Crystal	Symmetry	System	Theory	Remark	Mean atomic volume [Å³/atom]	experiment
Cd3ZnTe2Se2	Cmm2	-0.5% biaxial strain in the (010) plane	DFT-PBE	-	31	-
Nb₂Se₅	No. 139	-	SevenNet-0 (machine-learned potential)	-	41	-
AgCrSi₂O₆	No. 15	-	PBE+U	-	11	-
BN	P63/mmc	+2% biaxial strain in the (0001) plane	GFN1-xTB (tight binding)	-	9	unstrained BN (P63/mmc): volume = 9.04 Å³/atom (diffraction)
GaAl₃As₄	No. 25	-	revTPSS	-	23	-
Ba₂ZnS₃	No. 62	(001) biaxial strain, ε = -0.5%	PET-OMat-S (machine-learned potential)	-	27	unstrained Ba2ZnS3 (Pnma): volume = 26.74 Å³/atom (diffraction)
Fe₂BSb	No. 4	-	SevenNet-l3i5 (machine-learned potential)	-	14	-
tetragonal BaTiO₃	-	+0.8% uniaxial strain parallel to [001]	rigid-ion Morse (force field)	doubtful	13	unstrained BaTiO3 (P4mm): volume = 12.81 Å³/atom (298 K, diffraction)